Computed values

- Sb2POCl(100) surface (#129), 5.8 Å thick film: PBEsol average DOS within approximately ±0.2 eV of the Fermi level 0.185 states/eV per atom
- InBAl8As6Sb4 (#6): PBEsol formation energy per atom -0.13 eV atom⁻¹
- Nb3ZrC2N2(11-20) surface (#156), 6.1 Å thick film: PET-OMat-S (machine-learned potential) γ_surf 2.54 J/m^2
- Ni7Pt (Fm-3m): WC average DOS within approximately ±0.4 eV of the Fermi level 1.538 states/eV per atom, spin polarisation of the electronic states near the Fermi level -62.09 %, maximum atom-resolved spin moment 0.802 Bohr magnetons
- ordered HfMo0.5W0.5O5 (#8), substitutional niobium impurity at the hafnium site (Nb_Hf) (site 2 of 2), 1-in-4 replacement: r2SCAN average DOS within approximately ±0.4 eV of the Fermi level 0.053 states/eV per atom
- intermetallic CuAl4(001) surface (#71), 21.1 Å thick film: r2SCAN computed electronic band gap 0.00 eV
- SnCs2Br2I4 (#139), substitutional chlorine impurity at the bromine site (Cl_Br), 1-in-8 replacement: PBE0 (remark: doubtful) computed widest gap in the density of states around EF 2.314 eV [measured: SnCs2Br2I4 (alloy, Fm-3m): optical gap = 1.4 eV (film, UV-vis-NIR absorption edge)]
- nickel diarsenide (NiAs2) (#15), (001)-oriented surface, 10.5 Å thick film: PBEsol avg. NN distance rNN 2.276 angstrom, z_max − z_min of the slab's atomic positions 9.286 angstrom, closest atom–atom distance 2.232 angstrom
- Au2Cu (P-3m1), (0001) surface, 6.6 Å film: WC average DOS within approximately ±0.2 eV of the Fermi level 0.315 states/eV per atom
- Li3AgPd2H4 (lithium silver palladium hydride) (#38): PBE (remark: doubtful: it relaxed to a cell whose proportions differ from the given one's by over 8%) formation energy per atom -0.31 eV atom⁻¹
- AuHO2 (#31): AM05 (remark: doubtful: it includes the strain energy of another functional's geometry) formation energy per atom -0.23 eV atom⁻¹
- B2O3 (R-3c), sheet, 4 layers: rev-vdW-DF2 computed smallest direct gap 5.180 eV
- antifluorite dilithium selenide(110) surface (#225), 12.8 Å thick film: PBE ionisation energy 5.27 eV
- ordered InP0.2As0.8(11-20) surface (#160), 4.3 Å thick film: PBE γ_surf 0.37 J/m^2
- L10 PtCo (#123): PBE average DOS within approximately ±0.2 eV of the Fermi level 1.097 states/eV per atom, mean Fermi speed 3.927 10⁵ m/s, spin polarisation of the electronic states near the Fermi level -64.29 %, maximum atom-resolved spin moment 1.850 Bohr magnetons [measured: ordered moment = 1.7 μB (for Co, on a powder)]
- Sc5InN6 (P-3m1): r2SCAN computed widest gap in the density of states around EF 0.732 eV, computed highest occupied to lowest unoccupied eigenvalue gap 0.732 eV
- Al2PAs (R3m): HSE06@PBE computed widest gap in the density of states around EF 2.040 eV, computed highest occupied to lowest unoccupied eigenvalue gap 2.040 eV
- cadmium(II) chloride (CdCl2) (#166), free-standing 2D crystal, 2 monolayers: LDA (VWN) computed electronic band gap 3.45 eV [measured: bulk CdCl2 (R-3m): band gap = 6.4 eV (single crystal, near-normal-incidence reflectance)]
- lonsdaleite germanium(11-20) surface, 6.0 Å thick hydrogen-passivated film: r2SCAN (remark: doubtful: it includes the strain energy of another functional's geometry) surface energy γ relative to the bulk crystal and gas-phase H2 0.360 J/m^2
- chalcopyrite copper gallium selenide(110) surface (#122), 13.8 Å thick film: MACE-MPA-0 (machine-learned potential) γ_surf 0.37 J/m^2
- Zn2AlCr3S8 (zinc aluminum chromium sulfide) (#166): PBE hole effective mass mh* harmonically averaged over directions 2.409 m0, Voigt–Reuss–Hill shear modulus 43.49 GPa, Young's modulus (Voigt–Reuss–Hill average) 111.9 GPa, frequency of the highest optical mode at Γ in the computed cell 391.4 cm^-1, maximum atom-resolved spin moment 2.674 Bohr magnetons, excess enthalpy over a mechanical mixture of I41/amd ZnCr2S4 and I41/amd ZnAl2S4 -2.979 meV atom⁻¹
- Cd3S2Se(010) surface (#44), 6.3 Å thick film: Stillinger-Weber (force field) γ_surf 0.90 J/m^2
- P4S3Se3 (Cm): PBE+D3(BJ) cell length a 12.80 angstrom, unit-cell parameter b 3.479 angstrom, unit cell dimension c 8.919 angstrom
- ordered Ba0.5Sr0.5F2 (#129): r2SCAN V/N 17.9 Å³/atom
- lanthanum yttriate (LaYO3) (#156), (11-20)-oriented surface, 7.6 Å thick film: PBE ionisation energy 4.19 eV
- Mg2CdO3 (magnesium cadmium oxide) (#71), (010)-oriented surface, 4.4 Å thick film: HSE06@PBE CBM depth below vacuum 3.00 eV
- TaP4 (tantalum phosphide) (#15), (001)-oriented surface, 5.5 Å thick film: PBE average DOS within approximately ±0.2 eV of the Fermi level 0.330 states/eV per atom
- ordered Cs0.75Rb0.25H (#221): PBE relative permittivity εr (electronic contribution, averaged over directions) 3.090, isotropically averaged refractive index n(λ → ∞) 1.758, extraordinary minus ordinary refractive index 0.000
- alpha-titanium(0001) surface, 13.7 Å thick film: PBE average DOS within approximately ±0.2 eV of the Fermi level 1.487 states/eV per atom
- SiGe (P63/mmc), (0001) surface, 19.3 Å film, hydrogen-capped: PBEsol ionisation energy 4.43 eV
- CeAgCuGe2 (cerium silver copper germanide) (#119): PBE bulk modulus B0 88 GPa
- intermetallic CoCu (#12): MEAM (force field) (remark: without LO-TO splitting) highest optical phonon frequency at Γ 238 cm^-1